Simulation summary

compound & space group & functional & remark & result & measured \\
\hline
CaCo2O4 & I41/a & r2SCAN+U & - & maximum on-site magnetic moment 1.79 μ_B; saturation magnetization 0.00 T; energy by which FM order is favored over the best competing order -31 meV per magnetic atom & - \\
Y$_{4}$Fe$_{3}$Al$_{16}$ & Pm & r²SCAN & - & maximum on-site magnetic moment 1.81 μ_B; saturation magnetization 0.00 T; magnitude of the spin polarization at the Fermi level 0.00 %; energy by which FM order is favored over the best competing order -50 meV per magnetic atom & - \\
CaLaCr$_{2}$O$_{6}$ & Pmn2$_{1}$ & r²SCAN & - & maximum on-site magnetic moment 1.97 μ_B; saturation magnetization 0.00 T; energy by which FM order is favored over the best competing order -35 meV per magnetic atom & - \\
Hf$_{2}$NbMn$_{3}$ & Amm2 & r²SCAN & the magnetic order is undecided & maximum on-site magnetic moment 3.26 μ_B; saturation magnetization 0.00 T; magnitude of the spin polarization at the Fermi level 0.00 % & - \\
Na$_{3}$Os$_{4}$O$_{12}$ & Im$\bar{3}$ & r²SCAN & - & maximum on-site magnetic moment 0.88 μ_B; saturation magnetization 0.00 T; magnitude of the spin polarization at the Fermi level 0.00 %; energy by which FM order is favored over the best competing order -134 meV per magnetic atom & - \\
Mn6AuAs7O24 & P21/m & r2SCAN+U & - & maximum on-site magnetic moment 4.24 μ_B; saturation magnetization 0.00 T; energy by which FM order is favored over the best competing order -6 meV per magnetic atom & - \\
Ag$_{16}$PdIn$_{15}$Te$_{24}$Se$_{8}$ & P1 & r2SCAN+rVV10 & - & maximum on-site magnetic moment 0.66 μ_B; saturation magnetization 0.00 T; energy by which FM order is favored over the best competing order -32 meV per magnetic atom & - \\
YScAl & P63/mmc & r²SCAN & the magnetic order is undecided & maximum on-site magnetic moment 0.18 μ_B; saturation magnetization 0.10 T; magnitude of the spin polarization at the Fermi level 40 %; energy by which FM order is favored over the best competing order 1 meV per magnetic atom & - \\
GdMn$_{3}$V$_{4}$O$_{12}$ & Im$\bar{3}$ & r2SCAN+U & - & maximum on-site magnetic moment 6.97 μ_B; saturation magnetization 1.52 T; energy by which FM order is favored over the best competing order 1 meV per magnetic atom & - \\
Mn$_{2}$FeB$_{2}$ & Cmmm & r²SCAN & - & maximum on-site magnetic moment 2.57 μ_B; saturation magnetization 1.72 T; magnitude of the spin polarization at the Fermi level 5 %; energy by which FM order is favored over the best competing order 31 meV per magnetic atom & - \\
Mg$_{3}$Zr$_{3}$N & Fd$\bar{3}$m & r2SCAN+rVV10 & the magnetic order is undecided & maximum on-site magnetic moment 0.11 μ_B; saturation magnetization 0.09 T; magnitude of the spin polarization at the Fermi level 17 % & - \\
CaGeVO$_{4}$ & Pnma & r2SCAN+U & - & maximum on-site magnetic moment 2.27 μ_B; saturation magnetization 0.00 T; energy by which FM order is favored over the best competing order -34 meV per magnetic atom & - \\
Ag7Cd4CrSi4S16 & P1 & r2SCANh & - & maximum on-site magnetic moment 3.87 μ_B; saturation magnetization 0.08 T & - \\
low-temperature V$_{3}$O$_{5}$ & - & r2SCAN+U+rVV10 & - & maximum on-site magnetic moment 1.52 μ_B; saturation magnetization 0.71 T; energy by which FM order is favored over the best competing order 9 meV per magnetic atom & ordered moment 1.28 μB (for V, 1.5 K, neutron powder diffraction) \\
Fe2Zn5 & C2/m & r²SCAN & - & maximum on-site magnetic moment 2.78 μ_B; saturation magnetization 0.00 T; magnitude of the spin polarization at the Fermi level 0.00 %; energy by which FM order is favored over the best competing order -22 meV per magnetic atom & - \\
BaCoO$_{2}$ & P3$_{1}$21 & HSE & - & maximum on-site magnetic moment 2.40 μ_B; saturation magnetization 0.00 T; energy by which FM order is favored over the best competing order -70 meV per magnetic atom & - \\
Co$_{4}$Pt & I4/m & r²SCAN & - & maximum on-site magnetic moment 2.04 μ_B; saturation magnetization 1.59 T; magnitude of the spin polarization at the Fermi level 72 %; energy by which FM order is favored over the best competing order 187 meV per magnetic atom & - \\
Cu$_{16}$Hg$_{7}$IrSi$_{8}$Te$_{24}$S$_{8}$ & Cm & r2SCAN+rVV10 & - & maximum on-site magnetic moment 0.38 μ_B; saturation magnetization 0.00 T; energy by which FM order is favored over the best competing order -8 meV per magnetic atom & - \\
Ni$_{3}$Pt$_{13}$ & Amm2 & r²SCAN & - & maximum on-site magnetic moment 1.16 μ_B; saturation magnetization 0.34 T; magnitude of the spin polarization at the Fermi level 41 %; energy by which FM order is favored over the best competing order 7 meV per magnetic atom & - \\
K$_{2}$PuO$_{4}$ & I4/mmm & r²SCAN & - & maximum on-site magnetic moment 1.89 μ_B; saturation magnetization 0.00 T & - \\
Li2TcF6 & P42/mnm & r2SCAN+rVV10 & the magnetic order is undecided & maximum on-site magnetic moment 1.73 μ_B; saturation magnetization 0.00 T; energy by which FM order is favored over the best competing order 0.0 meV per magnetic atom & - \\
Li2NiTiO4 & P2/m & r2SCAN+U & - & maximum on-site magnetic moment 1.67 μ_B; saturation magnetization 0.00 T; energy by which FM order is favored over the best competing order -4 meV per magnetic atom & - \\
Sr16V12O39 & P-1 & r2SCAN+U & - & maximum on-site magnetic moment 1.15 μ_B; saturation magnetization 0.00 T; energy by which FM order is favored over the best competing order -46 meV per magnetic atom & - \\
MgFe2Sb2O9 & Pnma & r2SCAN+U & - & maximum on-site magnetic moment 4.04 μ_B; saturation magnetization 0.00 T; energy by which FM order is favored over the best competing order -81 meV per magnetic atom & - \\